Simulation summary

[LDA] Ge3Sb2Se3Te3 (Cm): conduction-band effective mass = 0.18 m_e
[PBEsol] zircon-type ScPO4 (I41/amd) (remark: doubtful): conduction-band effective mass = 2.41 m_e
[PBEsol+D3] BiSbS3 (C2/m) (remark: doubtful: the gap is so narrow that the bands may be inverted): conduction-band effective mass = 0.17 m_e
[LDA] Mo3WSeSTe6 (Pm) (remark: doubtful): conduction-band effective mass = 0.50 m_e
[LDA] Zn2CdSSe2 (Cm): conduction-band effective mass = 0.08 m_e
[rSCAN] orthorhombic GeS (Pnma), sheet, 1 layer (remark: doubtful): conduction-band effective mass = 0.29 m_e
[PBE] YNbO4 (P21): conduction-band effective mass = 2.04 m_e
[PBE] Li4SiGeO6 (Cm): conduction-band effective mass = 0.58 m_e
[GLLB-SC] zinc telluride (ZnTe) (F-43m): conduction-band effective mass = 0.09 m_e; vs lab value: electron mass 0.13 m_e
[PBEsol] GaSc2In3Cu6O12 (P-31m): conduction-band effective mass = 0.50 m_e
[r²SCAN] MoSeTe (R3m): conduction-band effective mass = 0.50 m_e
[PBEsol] CdMg4ZnO6 (P1): conduction-band effective mass = 0.29 m_e